DFT results

(110)-oriented Y₂PdAg surface (P4/mmm), slab thickness = 9.9 Å by r2SCAN => vacuum work function 3.2 eV
InGa₄Sb₅ (Imm2) by MGGAC => directional harmonic mean hole mass ⟨1/mh*⟩⁻¹ 0.177 m₀, median energy of optical transitions 3.970 eV
(0001)-oriented Ti₂Pd₂Sn surface (R3̄m), slab thickness = 4.7 Å by r2SCAN => vacuum work function 4.3 eV
Ba2Sr2P2O (I4/mmm) by HSE06 => unit cell dimension a 4.871 Å, c lattice constant 16.75 Å, ρ_calc 4.410 g/cm^3, avg. NN distance rNN 2.809 Å, average distance between Sr and its 2 nearest neighbours 2.436 Å
(001)-oriented CaAs₂ surface (Pnma), slab thickness = 5.2 Å by HISS (remark: doubtful: it includes the strain energy of another functional's geometry) => E_surf 0.7 J/m²
SeS2 (P1), In substituting for Se (site 1 of 2), 1 in 12 by HSE06+D3(BJ) (remark: doubtful) => net spin magnetic moment per cell 1 Bohr magnetons
Hf₃ZrC₄ (Pm3̄m), neutral vacant hafnium site (VHf), 32-atom supercell, elemental reference states by PBEsol (remark: doubtful: the cell's symmetry or starting geometry may have kept it from a lower structure) => formation energy 9.5 eV
CaIrO3 (R-3), (0001) surface, 14.5 Å film by HSE06 => density of states N(E) averaged over approximately EF ± 0.2 eV 0.100 states/eV per atom, spin polarisation near the Fermi level -100 %, largest atomic spin magnetic moment 0.598 Bohr magnetons
CuGaGe (F4̄3m), cadmium atom occupying a gallium lattice site (CdGa), 1 of 8 replaced by r2SCAN+rVV10 => density of states N(E) averaged over approximately EF ± 0.4 eV 0.319 states/eV per atom
(110)-oriented TiMo₂ surface (I4/mmm), slab thickness = 11.0 Å by r2SCAN => vacuum work function 4.5 eV
Ba₃Bi₂ (P3̄m1) by PBEsol => ΔHf -0.9 eV per atom
MgAu₆Zn₅ (C2/m), neutral vacant zinc site (VZn) (site 2 of 3), 24-atom supercell, elemental reference states by PBEsol => formation energy 0.7 eV
Ti2PtGe2 (P4/mbm) by PET-MAD-S 1.6 (machine-learned potential) => ΔHf -0.7 eV per atom
MgTa₂O₆ (magnesium tantalate) (C2/m) by DD-RSH-CAM => calculated electronic band gap 7.3 eV; vs measured: MgTa2O6 (P42/mnm): optical gap 4.28 eV (at an unstated temperature, from the absorption edge in transmission, on a single crystal)
LiNbO2 (P63/mmc) by LDA => calculated largest energy gap near the Fermi level 2.086 eV, calculated HOMO-LUMO gap 1.679 eV
Sc₅RhPd₄ (P4/mmm) by PBEsol => density of states N(E) averaged over approximately EF ± 0.4 eV 0.688 states/eV per atom
(110)-oriented Al₂PSb surface (I4̄2d), slab thickness = 6.2 Å by BEEF-vdW (remark: doubtful: it includes the strain energy of another functional's geometry) => E_surf 0.8 J/m²
FeF2, (001) film, about 10 Å thick, with Br for the outermost F by LDA => magnetic moment 1.3 μ_B/atom
CaPtSn (P31m), As substituting for Sn, 1 in 9 by PBEsol => density of states N(E) averaged over approximately EF ± 0.4 eV 0.472 states/eV per atom
Ca₂Pt₇GaP₃ (I4̄m2), neutral vacant platinum site (VPt) (site 3 of 4), supercell of 26 atoms by r2SCAN => maximum change in position of a host atom 0.190 Å
Ca₂Sn₂Se₃S (I4/mmm) by HSE06 => formation energy referenced to the P4/mmm phases of CaSnS₂ and CaSnSe₂ 3.937 meV atom⁻¹
CsI4 (P21/c), (001) surface, 20.4 Å film by PBEsol => E_surf 0.1 J/m²
HfFe₅B₂ (Immm) by PBEsol => ΔHf -0.4 eV per atom
Pd₁₃In₃ (Amm2), neutral vacant palladium site (VPd) (site 2 of 7), 32-atom supercell, Pd-rich conditions by r2SCAN+D3(BJ)-ATM => formation energy 1.4 eV
GeSb₂Se₄ (R3m) by r2SCAN+rVV10 (remark: doubtful: the gap is so narrow that the bands may be inverted) => directional harmonic mean hole mass ⟨1/mh*⟩⁻¹ 0.188 m₀
Ga4AlN3P2 (C2), (100) surface, 15.4 Å film by PBEsol => calculated smallest direct gap 0.614 eV
YScPd (P31m), Zn substituting for Sc, 1 in 9 by r2SCAN => substitution energy -0.3 eV
(100)-oriented Ti₂Ni surface (I4/mmm), slab thickness = 13.4 Å by r2SCAN+rVV10 => density of states N(E) averaged over approximately EF ± 0.2 eV 0.883 states/eV per atom
Hf₆FeTe₂ (P31m) by r2SCAN => density of states N(E) averaged over approximately EF ± 0.4 eV 0.645 states/eV per atom
CsCrVCl₆ (P312) by PBEsol => magnetic moment 0.7 μ_B/atom
(010)-oriented RhCu₅ surface (C2/m), slab thickness = 7.3 Å by GAM (remark: doubtful: it includes the strain energy of another functional's geometry) => E_surf 1.5 J/m²
Cs3KNiO4 (Cm) by r2SCAN => ΔHf -1.2 eV per atom